Benchmark for zinc-blende CdS (F-43m)

Volume. In the lab it is 24.81 Å³/atom (diffraction). Calculations give 26.22 Å³/atom with SevenNet-0 (machine-learned potential), 24.9 Å³/atom with AFQMC, 25.37 Å³/atom with PET-MAD-S 1.6 (machine-learned potential), 25.15 Å³/atom with PBE+D3(BJ), 27.6 Å³/atom with BLYP, 24.06 Å³/atom with DFT-LDA, 25.19 Å³/atom with TM, 25.19 Å³/atom with PET-OMat-S+D3(BJ) (machine-learned potential), 25.13 Å³/atom with AM05, 25.59 Å³/atom with r2SCAN-L, 25.4 Å³/atom with RPBE+D3, 26.09 Å³/atom with GGA-PBE, 24.94 Å³/atom with vdW-DF-cx and 25.23 Å³/atom with optB86b-vdW.

Density. Measurements give 4.82 g/cm³ (cubic) and 4.826 g/cm³ (sphalerite). Calculations give 4.87 g/cm³ with HSEsol, 4.74 g/cm³ with r2SCANh, 4.987 g/cm³ with DFT-LDA, 4.89 g/cm³ with HSE06+D3, 4.79 g/cm³ with r2SCAN+rVV10, 4.7 g/cm³ with HSE06 hybrid DFT, 4.72 g/cm³ with r2SCAN meta-GGA, 4.597 g/cm³ with GGA-PBE, 4.75 g/cm³ with optB86b-vdW, 4.836 g/cm³ with GGA-PBEsol and 4.77 g/cm³ with PBE+D3(BJ).

Lattice constant a. Measurements give 5.82 Å (zincblende, synthetic). Calculations give 5.985 Å with revPBE, 5.833 Å with GGA-PBEsol, 5.886 Å with HSE06 hybrid DFT, 5.932 Å with GGA-PBE, 5.883 Å with r2SCAN meta-GGA, 5.882 Å with PBE0, 5.974 Å with B3LYP, 5.866 Å with optB86b-vdW, 5.818 Å with HSEsol, 5.853 Å with PBE+D3, 6.008 Å with RPBE, 5.856 Å with r2SCAN+D4, 5.859 Å with r2SCAN0 and 5.773 Å with DFT-LDA.

Formation energy. Measurements give -147.6 kJ/mol, or -0.7651 eV/atom (formation enthalpy, powder, 298 K, oxide melt drop solution calorimetry) and -148 kJ/mol, or -0.765 eV per atom (formation enthalpy, give or take 0.022, at 298 K, by oxide melt solution calorimetry). Calculations give -0.784 eV/atom with PBE0, -0.773 eV/atom with HSE06 hybrid DFT, -0.64 eV/atom with MS2, -0.636 eV/atom with GGA-PBEsol, -0.757 eV/atom with HSEsol, -0.663 eV/atom with rVV10, -0.887 eV/atom with r2SCAN0, -0.841 eV/atom with r2SCANh, -0.829 eV/atom with B3LYP, -0.807 eV/atom with r2SCAN meta-GGA, -0.844 eV/atom with r2SCAN+D3(BJ), -0.658 eV/atom with GGA-PBE, -0.676 eV/atom with DFT-LDA and -0.827 eV/atom with r2SCAN+D4.

Band gap. In the lab it is 2.42 eV (sphalerite, 298 K). Calculations give 2.11 eV with HSE06 hybrid DFT, 0.86 eV with DFT-LDA, 1.87 eV with GW (G₀W₀@PBEsol), 1.51 eV with r2SCAN+SOC, 1.06 eV with PBEsol+D3(BJ), 0.85 eV with BLYP, 0.97 eV with WC, 1.93 eV with GW (G₀W₀@PBE), 1.04 eV with GGA-PBE, 2.74 eV with PBE0, 2.50 eV with GW (G₀W₀@HSE06), 2.01 eV with GW (G₀W₀@LDA), 1.53 eV with r2SCAN meta-GGA and 1.00 eV with GGA-PBEsol.

Electronic dielectric constant. In the lab it is 5.27 (zincblende). Calculations give 5.24 with r2SCAN shifted to the HSE06 gap, 5.481 with r2SCAN+D3(BJ)-ATM, 5.21 with r2SCANh, 5.15 with HSE06 hybrid DFT, 5.488 with r2SCAN+D4, 5.5 with r2SCAN meta-GGA, 5.1 with r2SCAN with independent particles and G0W0's gap and 5.5 with r2SCAN, on the structure from HSE06.

Electron mobility at 300 K. Experiment gives 20 cm²/(V s) (sphalerite). Calculations give 261 cm²/(V s) with AMSET without the carriers' screening of phonons (r2SCAN's bands fitted to HSE06's, with spin-orbit coupling), 384.9 cm²/(V s) with PBEsol on HSE06 bands + spin-orbit coupling and 263 cm²/(V s) with AMSET (r2SCAN's bands fitted to HSE06's, with spin-orbit coupling).